Simulation summary

We ran PBEsol on B2 MgTl (+0.75% biaxial strain in the (001) plane) and found that its density is 7.956 g/cm³, its mean distance to the nearest neighbour is 3.142 Å, its shortest distance from Mg to its first shell of neighbours is 3.142 Å, its longest distance from Mg to its first shell of neighbours is 3.142 Å and its strain normal to the (001) plane is -0.567 %.
We ran PBE on rhombohedral CoLa2NiTe6 in R-3 and found that its density is 7.314 g/cm³, its mean distance to the nearest neighbour is 2.784 Å, its lattice constant a is 7.938 Å, its lattice constant c is 14.49 Å and its mean distance from the Te site to its 2 nearest neighbours is 2.691 Å.
When orthorhombic Al8CoCuRh2 in Cmmm is calculated with PBE, the density is 4.596 g/cm³, the mean distance to the nearest neighbour is 2.500 Å, the lattice constant a is 5.458 Å, the lattice constant b is 8.500 Å, the lattice constant c is 8.476 Å and the mean distance from the Co site to its 10 nearest neighbours is 2.543 Å.
When cubic perovskite AlBiO3 is calculated with r2SCAN, the density is 8.890 g/cm³, the mean distance to the nearest neighbour is 2.034 Å, the lattice constant a is 3.757 Å and the mean distance from the Al site to its 6 nearest neighbours is 1.879 Å. Measurements on AlBiO3 (perovskite, R3c) find a density of 8.201 g/cm³ (from unit-cell volume).
We ran LDA on Sc4AlN5 in R-3m and found that its density is 4.434 g/cm³, its mean distance to the nearest neighbour is 2.171 Å, its lattice constant a is 3.088 Å, its lattice constant c is 37.66 Å and its mean distance from the Al site to its 6 nearest neighbours is 2.102 Å.
We ran PBE on rhombohedral F6LiRu in R-3 and found that its density is 3.333 g/cm³, its mean distance to the nearest neighbour is 1.908 Å, its lattice constant a is 5.298 Å, its lattice constant c is 13.65 Å and its mean distance from the Ru site to its 6 nearest neighbours is 1.887 Å. Measurements on F6LiRu (R-3) find a = 5.074, c = 13.524 Å (299 K, synchrotron powder XRD).
We ran r2SCAN on orthorhombic indium(III) antimonide in Cmcm and found that its density is 6.832 g/cm³, its mean distance to the nearest neighbour is 2.968 Å, its lattice constant a is 6.077 Å, its lattice constant b is 6.166 Å, its lattice constant c is 18.41 Å and its shortest distance from In to another atom is 3.020 Å. In the lab, InSb (F-43m) shows a density of 5.78 g/cm³ (300 K).
We ran PBEsol on cubic IrZn in Pm-3m and found that its density is 15.92 g/cm³, its mean distance to the nearest neighbour is 2.594 Å, its lattice constant a is 2.995 Å and its mean distance from the Ir site to its 8 nearest neighbours is 2.594 Å.
When ScPb2SbS6 in Fm-3m is calculated with PBEsol, the density is 5.519 g/cm³, the mean distance to the nearest neighbour is 2.638 Å, the lattice constant a is 9.764 Å and the mean distance from the Sb site to its 6 nearest neighbours is 2.433 Å.
We ran rVV10 on trigonal BiGeS7Sb3 in P3m1 and found that its density is 4.864 g/cm³, its mean distance to the nearest neighbour is 2.751 Å, its lattice constant a is 3.982 Å, its lattice constant c is 21.66 Å and its mean distance from the S site to its first shell of neighbours is 2.828 Å.
When tetragonal Cl4Cu2Hg in I-42m is calculated with r2SCAN, the density is 4.650 g/cm³, the mean distance to the nearest neighbour is 2.346 Å, the lattice constant a is 5.279 Å and the mean distance from the Cl site to its 3 nearest neighbours is 2.396 Å.
When trigonal ordered Ga0.5In0.25Al0.25As in P3m1 is calculated with PBEsol, the density is 4.999 g/cm³, the mean distance to the nearest neighbour is 2.479 Å, the lattice constant a is 4.071 Å, the lattice constant c is 13.44 Å and the mean distance from the As site to its 4 nearest neighbours is 2.504 Å.